Calculated properties

NaF (P63/mmc)
functional: PBEsol
calculated E_gap: 5.55 eV
experiment: NaF (Fm-3m): band gap = 11.5 eV

GaSe, atomically thin sheet, with the lattice vectors of GaS
functional: HSE06@PBE
calculated E_gap: 2.90 eV

ordered In0.5Al0.5 (R-3m), at p = 8 GPa
functional: PBEsol
calculated E_gap: 0.00 eV

Hf2PbBaO6 (Pmm2), +0.8% [001] uniaxial strain
functional: PBEsol
calculated E_gap: 3.54 eV

SrAl6HfO12 (C2), -0.75% biaxial strain in the (001) plane
functional: HSE06@PBE
calculated E_gap: 5.20 eV

ordered Si0.75Ge0.25O2 (R-3), (0001) biaxial strain, ε∥ = +3%, ε⊥ = 0
functional: HSE06@PBE
calculated E_gap: 3.54 eV

SnTiBa2O6 (P4/mmm), (110) in-plane biaxial strain of +2%
functional: PBEsol
calculated E_gap: 2.23 eV

TaMoS2Te2 (P3m1)
functional: PBE+D3(BJ)
calculated E_gap: 0.00 eV